Measurements on La2Zr2O7 (Fd-3m) find a formation enthalpy of -4102 kJ/mol (powder, 298 K, high-temperature oxide melt drop solution calorimetry). vdW-DF2 predicts that La2Zr2O7 (Fd-3m) has a formation energy from the elements of -3.89 eV atom⁻¹.

vdW-DF2 gives EuGa<sub>2</sub>Se<sub>4</sub> (Fddd) a magnetic moment of 0.00 μB/atom.

In experiments on MoO2 (P21/c), the formation enthalpy is -139.5 kcal/mol (298 K). HSE06 gives monoclinic MoO2 (P21/c) a formation energy from the elements of -1.91 eV atom⁻¹.

Experimentally, BiFeO3 (R3c) has a C11 of 215 GPa (by acoustic pump-probe spectroscopy, on a single crystal). rev-vdW-DF2 gives rhombohedral BiFeO3 (R3c) an orientation-averaged shear modulus G of 37.5 GPa, a polycrystalline elastic modulus E of 101 GPa, an isotropic Poisson ratio ν of 0.349, a stiffness matrix element C11 of 217 GPa, a stiffness matrix element C12 of 128 GPa and a stiffness matrix element C13 of 56.5 GPa.

MS2 predicts that PbFeO(BO<sub>3</sub>) (Pnma) has a spin magnetic moment of Fe of 0.83 μB.

Experiment gives CoPS3 (C2/m) a = 5.901 Å (on the paper's own axes). MS2 gives CoPS3 (C2/m) a lattice parameter a of 5.693 Å, a lattice parameter b of 10.121 Å, a cell parameter along the c axis of 6.863 Å and an interaxial angle β of 104.99 °.

vdW-DF3-opt2 gives B4C (Cm) (remark: in the model cell's axes, which needn't be the real crystal's) a stiffness matrix element C11 of 499 GPa, a stiffness matrix element C12 of 102 GPa, a stiffness matrix element C13 of 96.4 GPa, a stiffness matrix element C33 of 553 GPa, a stiffness matrix element C44 of 202 GPa and a stiffness matrix element C66 of 184 GPa.

When Ni2TiGa (Fm-3m) is measured, the formation enthalpy is -170 kJ/mol (give or take 0.023, by high-temperature direct reaction calorimetry). revTPSS predicts that Heusler Ni<sub>2</sub>TiGa has a formation energy from the elements of -0.59 eV atom⁻¹.

Experimentally, Ta2NiS5 (Cmcm) has an optical gap of 0.27 eV (for direct transitions, at an unstated temperature, by infrared spectroscopy, on a single crystal). HSEsol predicts that tantalum nickel sulfide (Ta<sub>2</sub>NiS<sub>5</sub>) (Cmcm) has a calculated bandgap of 0.43 eV.

r²SCANh gives Li3BO3 (P21/c) a calculated bandgap of 7.08 eV.

Experimentally, EuTe (phase not stated) has a zone-centre LO phonon of 145 cm⁻¹ (1.8 K, resonant Raman scattering). LDA gives rock-salt europium telluride (remark: the same as its TO mode, since it is a metal in this method) an ω<sub>LO</sub>(q → 0) of 131 1/cm.

In experiments on BaO (Fm-3m), the zone-centre LO phonon is 440 cm⁻¹. r²SCAN+D3 predicts that rock-salt barium oxide (Fm-3m) has a maximum phonon frequency at Γ with the non-analytical term correction of 409 1/cm and an ω<sub>LO</sub>(q → 0) of 409 1/cm.

In experiments on Mn3Ta2O8 (I41/a), the volume is 11.81 Å³/atom (100 K, diffraction). PBE+D3 gives Mn3Ta2O8 (I41/a) (remark: D3 may have made this false) a cell volume per atom of 11.9 A^3/atom.

When MgMoO4 (C2/m) is measured, the volume is 13.23 Å³/atom (293 K, diffraction). r2SCAN predicts that β-MgMoO4 (C2/m) has a cell volume per atom of 13.3 A^3/atom.

As measured, Tl2S (R3) has a band gap of 1.12 eV (anti-CdI2-type superstructure, optical absorption). HSE06+D3 predicts that carlinite (thallium(I) sulfide) has a calculated min. direct gap of 1.40 eV.

Experiment gives Sr2CaWO6 (P21/c) a band gap of 3.51 eV (double perovskite, powder, optical gap quoted from earlier work). HSE06+D3 predicts that Sr2CaWO6 (P21/c) has a calculated bandgap of 4.75 eV.